[DFT (PBE)] rhombohedral SiGe (space group R3m) (remark: doubtful): ε(0) = 14.9
[DFT (PBE)] cubic cadmium sulfide CdS (space group F-43m), keeping the CdSe lattice (remark: doubtful): ε(0) = 13.8 [measured: unstrained CdS (P63mc): static permittivity 9.4]
[r2SCAN meta-GGA] ThGeO4 (space group I41/a): ε(0) = 18.8
[PBE+D3(BJ)] ZrTiN2Cl2 (space group Pmm2) (remark: doubtful): ε(0) = 55.4
[DFT (PBEsol)] hexagonal HfSiC2 (space group P63mc), at a pressure of 10 GPa (remark: doubtful): ε(0) = 19.1
[DFT (PBEsol)] rock-salt LiCl, (111)-plane biaxial strain: +2%: ε(0) = 12.9 [measured: unstrained LiCl (NaCl type, Fm-3m): static permittivity 11.05]
[DFT (PBEsol)] cubic BAs (space group F-43m), +3.38% shear strain between [001] and [110]: ε(0) = 10.0
[r2SCAN meta-GGA] Cd2SSe (space group Pmn21) (remark: doubtful): ε(0) = 9.4
[DFT (PBEsol)] CdBe4S3Se2 (space group R3m): ε(0) = 8.3
[DFT (PBE)] tetragonal zircon BiVO4, uniaxial strain ε = -1.2% along [110]: ε(0) = 47.8 [measured: unstrained BiVO4 (C2/c): static permittivity 68 (polycrystal, microwave measurement at 5 GHz)]
[DFT (PBEsol)] cubic scandium aluminum nitride ScAl3N4 (space group Pm-3m), uniaxial strain ε = +2% along [110]: ε(0) = 38.5 [measured: Sc0.25Al0.75N (alloy, wurtzite, P63mc): static permittivity 22 (film, along c, 300 K, capacitance-voltage)]
[r²SCAN+D3(BJ)] cubic Cs2SiF6 (space group Fm-3m), +2% [111] uniaxial strain, lateral dimensions fixed: ε(0) = 4.9